Calculated properties

According to r²SCAN, HoTiGe (space group P4/nmm) (remark: doubtful) has an average volume per atom of 21 Å³/atom. Experimentally, HoTiGe (P4/nmm) has a volume of 20.30 Å³/atom (diffraction).
At the PBEsol level, a neutral Na interstitial in Rb3NaBe2F8 (space group P-3m1) (28-atom cell, from the pure elements) shows a formation energy E_f of 2.4 eV.
According to r2SCAN+SOC, Lu_Nb in WC-type niobium mononitride (space group P-6m2) (1 in 18) has a density of states within about 0.4 eV of the Fermi energy of 0.263 states/eV per atom.
At the HSE06 level, Hf_Zr (14-fold site) in Zr₃AlN (space group Cmcm) (16.7% Hf) shows a density of states within about 0.4 eV of the Fermi energy of 0.407 states/eV per atom.
According to r²SCAN, the (010) surface of Ge3Si (space group P21/m) (11.8 Å film, hydrogen-capped) has an ionization potential of 4.5 eV.
According to MS-PBEl, neutral V_P (site 1 of 7) in Ta₃W₂Mo₂P₇ (space group P3m1) (42-atom cell, from the pure elements) (remark: doubtful: it includes the strain energy of another functional's geometry) has a formation energy E_f of 3.2 eV.
According to HISS, a (100)-oriented surface of Zr₂AgAl₂ (space group P4/mbm) (6.6 Å film) has a work function φ of 3.8 eV.
At the PBEsol level, Al_Pd in Pd₂B (space group Pnnm) (1 in 16) shows an energy of substitution of 0.7 eV.
According to r2SCAN+D3(BJ), a neutral Se vacancy (site 4 of 4) in Pt2SSe2Te (space group Pm) (24-atom cell) has a density of states within about 0.4 eV of the Fermi energy of 0.310 states/eV per atom.
At the PET-OMAD-S (machine-learned potential) level, PbZn₃SSe₃ (space group Pmm2) shows a highest phonon frequency at q = 0 for the cell used in the calculation of 284.6 cm^-1.
At the r2SCAN+D3(BJ) level, NbI₃Br (space group C2/m) shows a m_e* of 1.68 m_e.
According to r2SCAN+rVV10, a (11-20)-oriented surface of Y₂Ni₂Te (space group P-6m2) (6.0 Å film) has a density of states within about 0.2 eV of the Fermi energy of 0.612 states/eV per atom.